r²SCAN run on monoclinic TaNb2VO10 (space group Pm, #6), at 4.5 gigapascals (remark: doubtful) finished: CBM effective mass = 1.35 m0
SCAN run on orthorhombic ordered W0.75Mo0.25S2 (space group Imm2, #44) (remark: doubtful: it includes the strain energy of another functional's geometry) finished: formation energy = -0.88 eV atom⁻¹
HSE03 run on monoclinic ordered Zr0.25Ti0.75O2 (space group P2, #3), uniaxial [001] strain of +0.8% finished: calculated band gap = 4.07 eV
LDA run on Hf2CAs (space group R-3m) finished: D_calc = 12.15 g/cm^3, average distance from each atom to its closest neighbor = 2.398 Å, a = 3.398 Å, lattice parameter c = 18.20 Å, avg. NN distance at the As site (6 neighbors) = 2.678 Å
PBE run on WS2, two-dimensional (2D) nanosheet, uniaxially strained in-plane by +1.5%, normal to a shortest lattice vector finished: in-plane strain perpendicular to the loading direction = -0.236 %
GFN1-xTB (tight binding) run on orthorhombic Ti3GeO8 (space group Cmmm, #65), biaxial ε∥ = -2.4%, (010) plane (remark: doubtful) finished: CBM effective mass = 1.56 m0
PBE run on Hf2TiC3 (space group P-3m1) finished: frequency of the lowest Γ-point optical mode (negative values denote imaginary frequencies) = 120.2 cm⁻¹
PBEsol run on tetragonal BaMnSb2 (space group I4/mmm, #139) finished: cell volume per atom = 28.7 Å3/atom; vs expt.: volume 31.22 Å³/atom (diffraction)
SCAN run on Mo, uniaxial [111] strain of +2.4% finished: density of electronic states g(E) within roughly 0.2 eV on either side of the Fermi level = 0.556 states/eV per atom, Fermi velocity averaged over the Fermi surface = 8.490 10⁵ m/s, energy relative to the unstrained structure = 0.047 meV atom⁻¹, longitudinal stress in uniaxial tension (+) or compression (−) = 5.977 GPa
PBE run on orthorhombic ordered Sn0.5Ge0.5O2 (space group Cmmm, #65), biaxial ε∥ = +3%, (010) plane finished: calculated band gap = 0.00 eV
GFN1-xTB (tight binding) run on GeSi4C4Sn (space group Imm2), -2% biaxial strain in the (001) plane finished: cell volume per atom = 13.0 Å3/atom
PBEsol run on antifluorite Mg2Si finished: cell volume per atom = 21.1 Å3/atom; vs expt.: volume 21.22 Å³/atom (diffraction)
PBE run on monoclinic La2Y3LuO9 (space group Cm, #8), biaxial ε∥ = -3%, (100) plane finished: energy relative to the unstrained structure = 21.09 meV atom⁻¹, average in-plane stress (tensile positive) = -7.639 GPa
rSCAN run on orthorhombic ScHf2Nb (space group Pmm2, #25) finished: density of electronic states g(E) within roughly 0.2 eV on either side of the Fermi level = 0.802 states/eV per atom, Fermi velocity averaged over the Fermi surface = 3.274 10⁵ m/s
PBEsol run on cubic Ba2ZrSnO6 (space group Fm-3m, #225) finished: cell volume per atom = 14.7 Å3/atom
PBEsol run on CaCu5-type LaCo5, biaxial ε∥ = +2.4%, (11-20) plane finished: density of electronic states g(E) within roughly 0.2 eV on either side of the Fermi level = 1.546 states/eV per atom, spin polarization near the Fermi level = -79.26 %, maximum atom-resolved spin moment = 1.487 Bohr magnetons, energy relative to the unstrained structure = 7.013 meV atom⁻¹, average in-plane stress (tensile positive) = 3.618 GPa; vs expt.: unstrained LaCo5 (P6/mmm): ordered moment 1.6 μB (for Co, 293 K, time-of-flight neutron powder diffraction)
LDA run on tetragonal KLaZr2O6 (space group P4/mmm, #123) finished: formation energy = -3.60 eV atom⁻¹
PBE run on tetragonal Y2ZrNi4Si6 (space group I4/mmm, #139) finished: cell volume per atom = 16.2 Å3/atom
PBE run on AuBe5-type ZrNi5 (space group F-43m), +2.4% biaxial strain in the (111) plane finished: cell volume per atom = 12.9 Å3/atom
PBEsol run on hexagonal PdNi2 (space group P63/mmc, #194), at 7.5 gigapascals finished: a = 4.084 Å, lattice parameter c = 4.872 Å, D_calc = 10.56 g/cm^3, average distance from each atom to its closest neighbor = 2.384 Å, shortest Pd–neighbor distance in the first coordination shell = 2.358 Å, longest Pd–X distance (X = first-shell neighbor) = 2.654 Å
revPBE run on SnGeTe2 (space group Cm) (remark: without LO-TO splitting) finished: highest Γ-point phonon frequency = 154 cm⁻¹
PBE run on monoclinic IrPt2NiSi4 (space group Pm, #6) finished: a = 5.438 Å, b = 3.536 Å, lattice parameter c = 5.993 Å, D_calc = 10.86 g/cm^3, average distance from each atom to its closest neighbor = 2.396 Å, angle β between the conventional lattice vectors a and c = 90.10 °
SevenNet-l3i5 (machine-learned potential) run on HfZr3O8 (space group Pmm2), +1.5% biaxial strain in the (010) plane finished: energy relative to the unstrained structure = 3.447 meV atom⁻¹, average in-plane stress (tensile positive) = 3.028 GPa
PBEsol run on orthorhombic Ti4CN3 (space group Cmmm, #65), biaxial ε∥ = +0.8%, (010) plane finished: longest C–X distance (X = first-shell neighbor) = 2.121 Å, strain component in the direction normal to (010) = -0.317 %